formula  symmetry  functional  V/N [Å³/atom]  measured
LuCuO₃  Pbcm  r2SCAN  11.6  -
HfFeAl5  P4/mmm  MACE-MPA-0 (machine-learned potential)  15.8  -
In₂Ga₂STe₃  P3m1  r²SCAN+D3(BJ)  30.7  -
ZrO₂  P3₁21  r2SCAN  25.3  ZrO2 (P21/c): volume 11.70 Å³/atom (diffraction)
NdRh₆Ge₄  P6̄m2  SevenNet-0 (machine-learned potential)  16.1  -
PdPt₂PTe  P2₁/m  rMS-RPBEl  18.0  -
Au₃NbTe₄  Ima2  SevenNet-0 (machine-learned potential)  30.2  -
C8H8N18O8  P-1  r²SCAN+D3(BJ)  10.1  volume 10.31 Å³/atom (85 K, diffraction)
KScHfTiO₆  F4̄3m  PBEsol  12.3  -
SrPbPI  Pmm2  LDA  40.8  -
LuSb₂O₄Cl  P4/mmm  HSE06  15.3  -
Ti₆Ga₂S  Fm3̄m  optB88-vdW  17.0  -